DFT results

crystal; space group; system; functional; remark; calculated E_gap [eV]; experiment
Li4UO5; I4/m, #87; -; sX-LDA; -; 3.78; -
Co2NiPt3Si6; Pm, #6; -; HSE; -; 0.00; -
NiPd3Au3In2; Cm, #8; -; HSEsol; -; 0.00; -
strontium zincate; Pnma, #62; (010) surface plane, 8.3 Å thick layer; HSE12; -; 3.40; SrZnO2 (Pnma): band gap = 3.95 eV (nanostructure, optical absorption edge)
zirconium tritelluride; P2_1/m, #11; -; HISS; -; 0.00; band gap = 0 eV (monoclinic, a metal, no gap)
RhIn4; P4/mmm, #123; (001) surface plane, 6.0 Å thick layer; GGA-PBEsol; -; 0.00; -
LaYAgAl; P4mm, #99; (110) surface plane, 10.1 Å thick layer; rev-vdW-DF2; -; 0.00; -
ordered ZrSiTe0.5Se0.5; P4mm, #99; -; r²SCAN; -; 0.00; -
PdNiZnIn; F-43m, #216; (110) surface plane, 6.5 Å thick layer; GAM; -; 0.00; -
ordered InP0.2As0.6Sb0.2; Imm2, #44; -; LDA; -; 0.00; -
SrNbO3; I4/mcm, #140; -; HSE; -; 0.00; -
Ca2MgNi2; Immm, #71; (100) surface plane, 8.3 Å thick layer; WC; -; 0.00; -
Al4P2AsSb; P3m1; (11-20) surface, 8.0 Å film; PBEsol+D3(BJ); -; 1.27; -
BiSbIn6S12; Pm; -; evGW@r2SCAN; doubtful: the step to a band edge, which was taken from another method's bands, may not hold here; 2.57; -
Ru4RhAl5; P4/mmm, #123; (101) surface plane, 8.7 Å thick layer; HSE12s+SOC; -; 0.00; -
Ta5W4Pt; P4/mmm, #123; (110) surface plane, 9.1 Å thick layer; SG4; -; 0.00; -
Bi2Se2Te; Immm, #71; (010) surface plane, 8.7 Å thick layer; HSE; -; 0.81; bulk Bi2Se2Te (alloy, R-3m): band gap = 0.25 eV (ARPES at 10-80 K)
β-silver gallate; -; (010) surface plane, 14.2 Å thick layer; GGA-PBEsol; -; 0.38; bulk AgGaO2 (Pna21): band gap = 2.2 eV (powder)
SnGe2; C2/m, #12; (100) surface plane, slab thickness 9.0 Å, H-passivated; r2SCAN+rVV10; -; 0.83; -
K2VCl3F; Immm; (010) surface, 12.2 Å film; PBEsol+DMFT; not the ground state; 3.43; -
Co4NiAl5; P4/mmm, #123; (110) surface plane, 4.0 Å thick layer; HSE; -; 0.00; -
HfPd2Au; P4/mmm; (110) surface, 7.3 Å film; HSE; -; 0.00; -
Ti2V2ZnAlC2; Imm2; -; HSE; -; 0.00; -
rock salt barium polonide; -; -; HSE; -; 2.09; -
GaTaO4; C2/m; (110) surface, 10.8 Å film; HSE12s; -; 5.57; bulk GaTaO4 (P2/c): band gap = 4.61 eV (powder, diffuse reflectance)
TiMo2Al2; -; film, in (100) orientation,, thickness ≈ 10 Å, indices referred to the ordered cell, Ge substituted for the outermost Al; r²SCAN; -; 0.00; -
Ta5W4Zn; -; film, in (101) orientation,, t_film ≈ 13 Å, surface ∥ parent {510}_cubic, outermost Ta → V; HISS; -; 0.00; -
Co7Pt; Fm-3m, #225; -; PBEsol+SOC; -; 0.00; -
NiFe; I4_1/amd, #141; (001) surface plane, 12.4 Å thick layer; GGA-PBEsol; -; 0.00; -
NbW4Mo5; P4/mmm, #123; (110) surface plane, 8.9 Å thick layer; HSEsol; -; 0.00; -
BaSrPtZn; R3m, #160; (11-20) surface plane, 8.9 Å thick layer; HSE; -; 0.00; -
ordered GeTe0.25Se0.75; R-3m, #166; -; HSE; -; 0.24; -